a (010)-oriented In₄AlP₂Sb₃ surface (Imm2) (6.6 Å film) was studied in r2SCAN, where its electron affinity χ equals 4.56 eV. Within r2SCAN, a sheet of Ge2AlTaO6 is found to have an electron affinity χ of 2.98 eV. A 2D sheet of HfZrSe₃Te (C2/m) (2 layers) was studied in rVV10 (remark: doubtful: the cells may differ in a second way, such as a distortion that only some of them made, so their differences needn't come from the stated change), where its electron affinity χ equals 5.17 eV. The (10-10) surface of In5AlAs6 (P31m) (6.4 Å film) was studied in r2SCAN+D3(BJ), where its electron affinity χ equals 4.11 eV. Within r2SCAN, a (010)-oriented SnGe₅ surface (P2₁/m) (6.2 Å film, hydrogen-capped) is found to have an electron affinity χ of 3.33 eV. a (100)-oriented LaAgOSe surface (P4/nmm) (6.1 Å film) was studied in r2SCAN+D4, where its electron affinity χ equals 2.65 eV. a (112̄0)-oriented CaBe₂P₂ surface (P3̄m1) (9.3 Å film) was studied in LDA, where its electron affinity χ equals 3.18 eV. a (100)-oriented HfZrAs₂S₂ surface (Imm2) (3.6 Å film) was studied in HISS, where its electron affinity χ equals 3.87 eV. a (112̄0)-oriented NaLi₂LaP₂ surface (P3̄m1) (8.6 Å film) was studied in r2SCAN, where its electron affinity χ equals 2.35 eV. Within r2SCAN, a (010)-oriented Pb₃SnSe₂Te₂ surface (Cm) (6.6 Å film) is found to have an electron affinity χ of 3.90 eV. Measurements on BaSi2 (Pnma) find an electron affinity of 3.2 eV (film). Within TASK, a (001)-oriented cubic BaSi₂ surface (5.0 Å film) is found to have an electron affinity χ of 2.56 eV. A 2D sheet of HfTeHI (R3m) (1 layer) was studied in HSE06+D3(BJ) (remark: doubtful), where its electron affinity χ equals 2.17 eV. Within optPBE-vdW, a (100)-oriented ScAgSe₂ surface (P2₁2₁2₁) (9.9 Å film) is found to have an electron affinity χ of 4.53 eV. The (010) surface of InAl4PAs4 (Cm) (6.1 Å film) was studied in LDA, where its electron affinity χ equals 5.00 eV. Within HSE06, a (112̄0)-oriented KTiS₂ surface (R3m) (7.1 Å film) is found to have an electron affinity χ of 1.58 eV. Within HSE06, a (112̄0)-oriented BaSrNCl surface (R3m) (3.9 Å film) is found to have an electron affinity χ of 1.20 eV.